First-principles data

* cubic AlAs: SCAN orientation-averaged shear modulus G 45.1 GPa, isotropic modulus of elasticity E 113 GPa, Poisson's ratio of a randomly oriented polycrystal 0.252, elastic modulus C11 117 GPa, elastic modulus C12 55.5 GPa, elastic modulus C13 55.5 GPa; vs measured: shear modulus = 44 GPa, Young's modulus = 116 GPa, Poisson's ratio = 0.3 (zincblende), C11 = 120.5 GPa (cubic, 298 K), C12 = 57.5 GPa (zincblende)
* C14 Laves phase Cr2Ti: vdW-DF3-opt2 orientation-averaged shear modulus G 70.3 GPa, isotropic modulus of elasticity E 190 GPa, Poisson's ratio of a randomly oriented polycrystal 0.348, elastic modulus C11 324 GPa, elastic modulus C12 150 GPa, elastic modulus C13 156 GPa
* chalcopyrite CdSnP2 [I-42d], on the r2SCAN+rVV10 structure: mBJ theoretical energy band gap 1.24 eV; vs measured: band gap = 1.16 eV (chalcopyrite, 300 K, direct, undoped)
* K [Im-3m]: PBEsol, at 300 K with vibrations, on the crystal relaxed again in that V/N 75.2 Å³ per atom; vs measured: volume = 71.77 Å³/atom (66 K, diffraction)
* orthorhombic FeKO2 [Pbca, no. 61]: r2SCAN0 V/N 15.4 Å³ per atom; vs measured: volume = 15.55 Å³/atom (diffraction)
* calcite CaCO3 [R-3c]: PBE0 (remark: of the electrons alone, at long wavelengths) index of refraction (n) 1.59, Δn 0.158; vs measured: refractive index = 1.58 (powder, pigment average, visible), size of the birefringence = 0.172 (calcite, at 589 nm)
* KYbW2O8 [C2/c]: BEEF-vdW theoretical energy band gap 0.00 eV
* monoclinic B3Cd4O10Y [Cm, no. 8]: MS2 V/N 11.8 Å³ per atom; vs measured: volume = 11.94 Å³/atom (293 K, diffraction)
* monoclinic Ag2GeIn2Se6 [Cc, no. 9]: r2SCAN+rVV10 cohesive energy 3.35 eV atom⁻¹
* CuSiO3·H2O dioptase: rVV10 (remark: in its own antiferromagnetic order) net magnetic moment μ 0.00 Bohr magnetons per atom
* CsCl-type AlIr: SCAN a-axis length 2.969 Å; vs measured: a = 2.988 Å (polycrystal, X-ray diffraction)
* full-Heusler GeLiPd2: PBE0 ΔHf -0.71 eV atom⁻¹
* monoclinic B2HfO5 [P21/c, no. 14]: vdW-DF3-opt2 theoretical energy band gap 4.37 eV
* hexagonal GaS: revPBE+D3 orientation-averaged shear modulus G 25.9 GPa, isotropic modulus of elasticity E 64.3 GPa, Poisson's ratio of a randomly oriented polycrystal 0.241, elastic modulus C11 114 GPa, elastic modulus C12 29.7 GPa, elastic modulus C13 13.2 GPa; vs measured: C11 = 157 GPa (β, single crystal, Brillouin scattering), C12 = 33 GPa (295 K, ultrasound), C13 = 14.3 GPa (single crystal)
* O'3-NaNiO2 [C2/m]: revPBE ΔHf -0.99 eV atom⁻¹
* fergusonite LaNbO4: r2SCANh theoretical energy band gap 5.19 eV; vs measured: band gap = 4.35 eV (monoclinic fergusonite, powder, UV-vis diffuse reflectance)
* ClH4N phase III: BLYP bulk modulus 19 GPa; vs measured: ClH4N (solid, Pm-3m): bulk modulus = 19.7 GPa
* monoclinic NiPS3 [C2/m, no. 12]: PBEsol ΔHf -0.28 eV atom⁻¹
* cubic B6Ce [Pm-3m, no. 221]: BEEF-vdW elastic modulus C33 469 GPa, elastic modulus C44 82.7 GPa, elastic modulus C66 82.7 GPa; vs measured: C44 = 81 GPa (CsCl-type)
* AlB2-type B2Y: r²SCAN cohesive energy 6.12 eV atom⁻¹
* KSi2P3 [C2/c]: r2SCANh theoretical direct band gap 1.81 eV
* double perovskite AlCa2NbO6: r²SCAN theoretical energy band gap 4.03 eV
* orthorhombic La2S5Zr [Pnma, no. 62], at the r²SCAN equilibrium geometry: G₀W₀@r2SCAN, plus r2SCAN's shift by spin-orbit coupling theoretical direct band gap 2.25 eV
* Heusler AlCo2Ti: MS2 a-axis length 5.820 Å; vs measured: a = 5.847 Å
* Bi2Hg3S2Cl8 [C2/m]: B3LYP theoretical energy band gap 3.90 eV; vs measured: band gap = 3.26 eV (optical measurement)
* RbBi2 [Fd-3m]: AM05 longitudinal velocity of sound 2.44 km/s, transverse sound velocity 1.17 km/s, T_Debye 118 K; vs measured: Debye temperature = 127 K (single crystal, calorimetric, low-temperature specific heat)
* chalcopyrite AgAlSe2 [I-42d, no. 122]: SCAN V/N 24.4 Å³ per atom; vs measured: volume = 23.83 Å³/atom (diffraction)
* CsInCl3 [I4/m]: rev-vdW-DF2 V/N 31.7 Å³ per atom
* tetragonal LaC2 [I4/mmm]: revPBE+D3 ΔHf -0.16 eV atom⁻¹; vs measured: formation enthalpy = -17 kcal/mol, or -0.246 eV/atom (298 K)
* perovskite DyFeO3: HSEsol static dielectric constant ε0 24.1; vs measured: static permittivity = 24.2 (along b, 2 K, LCR meter at 27 kHz)
* orthorhombic Ba3GeS5 [Pnma, no. 62], geometry optimized at the r²SCAN+rVV10 level: LAK theoretical energy band gap 2.78 eV; vs measured: band gap = 3.0 eV (orthorhombic, single crystal)
* skutterudite CoP3: revPBE theoretical energy band gap 0.00 eV; vs measured: band gap = 0.43 eV (skutterudite, 298 K)